First-principles data

cubic K₂TlBi (No. 225) was studied in r²SCAN+rVV10, where its mean atomic volume equals 35.4 Å^3/atom.
Within DFT-HSE06, monoclinic GeB₂O₅ (No. 14) is found to have a mean atomic volume of 9.2 Å^3/atom.
rhombohedral Tb₁₂P₃Se₁₀ (No. 146) was studied in DFT-r2SCAN, where its mean atomic volume equals 24.6 Å^3/atom.
Within r²SCAN+rVV10, tetragonal Li₂In₂BiSb (No. 129) is found to have a mean atomic volume of 27.7 Å^3/atom.
Within DFT-r2SCAN, Mn5Sc2S8 (I4/mmm) is found to have a mean atomic volume of 18.4 Å^3/atom.
trigonal Ga₆W₁₁Te₅Se₆S₁₇ (No. 143) was studied in r²SCAN+rVV10, where its mean atomic volume equals 21.5 Å^3/atom.
hexagonal Ta₂B₂N (No. 187) was studied in DFT-PBEsol, where its mean atomic volume equals 9.7 Å^3/atom.
Within DFT-r2SCAN, tetragonal Ge₃SiO₄Se₄ (No. 81) is found to have a mean atomic volume of 20.6 Å^3/atom.
Mg2ZnBN3 (P63/mmc) was studied in DFT-r2SCAN, where its mean atomic volume equals 12.1 Å^3/atom.
Within optB86b-vdW, 1T-ZrSe2 (P-3m1) is found to have a mean atomic volume of 25.1 Å^3/atom.
Within DFT-HSE06, monoclinic HgCd₂ZnSb₄ (No. 7) is found to have a mean atomic volume of 28.2 Å^3/atom.
Within DFT-r2SCAN, AuHgCd2 (I4/mmm) is found to have a mean atomic volume of 20.7 Å^3/atom.
monoclinic SnSbSe₂F (No. 11) was studied in HSE06+D3, where its mean atomic volume equals 24.2 Å^3/atom.
triclinic TlGa₃Al₄I₁₆ (No. 1) was studied in DFT-r2SCAN, where its mean atomic volume equals 44.0 Å^3/atom.
orthorhombic TlGaO₂ (No. 46) was studied in r²SCAN+rVV10, where its mean atomic volume equals 15.5 Å^3/atom.
monoclinic Cr₂F₅ (No. 15) was studied in r²SCAN+U, where its mean atomic volume equals 12.8 Å^3/atom. Experiment gives it a volume of 12.85 Å³/atom (diffraction).
Within r²SCAN+rVV10, tetragonal SiTe₄ (No. 81) is found to have a mean atomic volume of 34.0 Å^3/atom.
trigonal MoB₂S₄ (No. 156) was studied in r²SCAN+rVV10, where its mean atomic volume equals 15.6 Å^3/atom.
O2F2 (C2) was studied in PBE0, where its mean atomic volume equals 20.2 Å^3/atom.
Within DFT-r2SCAN, rhombohedral TiTa₄W₄Sn (No. 160) is found to have a mean atomic volume of 17.1 Å^3/atom.
Cs2SrSiS4 (I-42m) was studied in DFT-r2SCAN, where its mean atomic volume equals 31.4 Å^3/atom.
Zn2Sn2Sb3P (C2) was studied in r²SCAN+rVV10, where its mean atomic volume equals 28.6 Å^3/atom.
Within r²SCAN+rVV10, Pb4MgSeS4 (P3m1) is found to have a mean atomic volume of 26.7 Å^3/atom.
Within DFT-r2SCAN, TaNb6Al (Pmm2) is found to have a mean atomic volume of 17.9 Å^3/atom.